- tetragonal Pb$_{2}$ZrNbO$_{6}$ (lead zirconium niobium oxide) (P4/mmm, No. 123), +1.2% strain applied along the [100] axis: PBEsol atomic volume 13.7 Å^3/atom
- InGa2PSb2 (Imm2), +2.4% uniaxial strain along [100]: PBE atomic volume 29.4 Å^3/atom
- hexagonal TiCrN$_{2}$ (titanium chromium nitride) (P-6m2, No. 187), at 4 GPa: PET-OMat-S (machine-learned potential) atomic volume 8.8 Å^3/atom
- zinc-blende CdTe (F-43m): revPBE+D3(BJ) atomic volume 34.1 Å^3/atom [experiment: volume 34.01 Å³/atom (diffraction)]